Calculated properties

SnZrF6 in Fm-3m, cubic; HSE06; volume per atom 21.7 Å3/atom; vs experiment: SnZrF6 (P2/c): volume 13.83 Å³/atom (295 K, diffraction)
H6S2IBr in R3m, rhombohedral; rev-vdW-DF2; volume per atom 16.8 Å3/atom
BaIrSiO6 in P312, -1% uniaxial strain along [11-20]; r²SCAN; volume per atom 13.8 Å3/atom
V6WSn in Pm-3, cubic; HSE06; volume per atom 14.3 Å3/atom
Mg3GeTe4 in I-42m; r2SCAN+rVV10; volume per atom 34.4 Å3/atom
NiSi in Immm; LDA; volume per atom 11.9 Å3/atom; vs experiment: NiSi (Pnma): volume 12.09 Å³/atom (diffraction)
HfCoNiSi3 in R3m, rhombohedral, under an applied pressure of 6 GPa; r2SCAN-L; volume per atom 14.0 Å3/atom
GaAl3AsP3 in P3m1; MACE-MPA-0 (machine-learned potential); volume per atom 21.5 Å3/atom
orthorhombic barium disilicide, (010) in-plane biaxial strain of -1.6%; r²SCAN; volume per atom 28.9 Å3/atom; vs experiment: unstrained BaSi2 (Pnma): volume 29.03 Å³/atom (diffraction)
L12-ordered Au3Cu; MACE-MPA-0 (machine-learned potential); volume per atom 16.7 Å3/atom; vs experiment: volume 15.76 Å³/atom (diffraction)
SnGe2 in P-3m1, trigonal; HSE12; volume per atom 26.6 Å3/atom
TaCu2 in I4/mmm, tetragonal; r²SCAN; volume per atom 13.7 Å3/atom